body-centered tetragonal indium; GGA-PBE; V/N: 27.5 A^3/atom; vs observed: volume 26.02 Å³/atom (diffraction)
fcc Ir in Fm-3m; r2SCAN meta-GGA; V/N: 14.2 A^3/atom; vs observed: volume 14.15 Å³/atom (diffraction)